First-principles data

SevenNet-l3i5+D3(BJ) (machine-learned potential) gives orthorhombic ordered Ge0.5Si0.5O2 in Cmmm (+3% biaxial strain in the (001) plane, other dimensions held) a ΔE vs. the undeformed cell of 23.54 meV per atom and an average in-plane stress (tensile positive) of 13.29 GPa.
GFN1-xTB (tight binding) predicts that CuCl2 in Fm-3m has a volume per atom of 18.9 Å³ per atom. In experiments on CuCl2 (C2/m), the volume is 21.92 Å³/atom (diffraction).